Calculated properties

At the rVV10 level, Hf$_{2}$NbSnS$_{8}$ (space group P2/m, #10) (remark: without LO-TO splitting) shows a highest zone-center phonon frequency of 326 cm-1.
At the GGA-PBEsol level, NbCrN (space group P4/nmm, #129) (+1.6% biaxial strain in the (100) plane) shows a density of states within about 0.2 eV of the Fermi level of 0.374 states/eV per atom, an energy relative to the unstrained cell of 8.917 meV/atom and a mean in-plane stress, positive in tension of 8.337 GPa.
According to r2SCAN+D3(BJ), SnCd$_{2}$HgS$_{4}$ (space group I$\bar{4}$2m, #121) has a computed smallest direct gap of 1.748 eV.
According to rev-vdW-DF2, WOCl4 (space group I4) has a bulk modulus of 16 GPa.
At the HSE06 level, RbLiHfF$_{6}$ (space group P312, #149) shows a volume of 17.4 Å³/atom.
According to GGA-PBEsol, Ce$_{2}$S$_{2}$Te (space group I4/mmm, #139) has a volume of 26.5 Å³/atom.
At the MACE-MPA-0 (machine-learned potential) level, Ba3SrAu2O (space group P1) shows a volume of 33.7 Å³/atom.
According to GGA-PBEsol, FeGa (space group Pm-3m) (on the lattice of AgGa) has a density of states within about 0.2 eV of the Fermi level of 1.459 states/eV per atom, a mean Fermi velocity of 2.738 10⁵ m/s, a spin polarisation near the Fermi level of -74.57 % and a largest spin moment on one atom of 2.664 μB.
According to r²SCAN, ZnAl$_{2}$SnN$_{4}$ (space group Cm, #8) has a hole mass (harmonic mean over directions) of 0.618 m_e and an energy relative to the Pm order with 46% unlike pairs of -24.43 meV/atom.
At the r2SCAN+rVV10 level, TaCoIrAl$_{5}$ (space group P1, #1) shows a volume of 14.3 Å³/atom.
At the RPA@r2SCAN level, V4GaC2As (space group P-6m2) shows a formation energy of -0.56 eV/atom.
At the SOGGA level, Ba$_{2}$CaRuSe$_{6}$ (space group I4/m, #87) (-2.4% biaxial strain in the (001) plane) shows a density of states within about 0.2 eV of the Fermi level of 0.572 states/eV per atom and a largest spin moment on one atom of 0.000 μB.
According to HSE06+D3, C$_{10}$H$_{7}$F$_{2}$N$_{3}$O (space group P$\bar{1}$, #2) has a volume of 10.2 Å³/atom. When C10H7F2N3O (P-1) is measured, the volume is 10.66 Å³/atom (294 K, diffraction).
According to HSE06, Sn$_{2}$BiScSe$_{2}$S$_{3}$ (space group Cm, #8) (+3.6% biaxial strain in the (001) plane, other dimensions held) has a mean distance to the nearest neighbour of 2.608 Å, a shortest distance from Sc to its first shell of neighbours of 2.520 Å and a longest distance from Sc to its first shell of neighbours of 2.978 Å.
According to GGA-PBEsol, Na3VTe4 (space group P-43m) has a mean electron effective mass of 2.49 m_e.
At the r2SCAN+D3(BJ) level, C6H6S4 (space group P21) shows a mean electron effective mass of 2.13 m_e.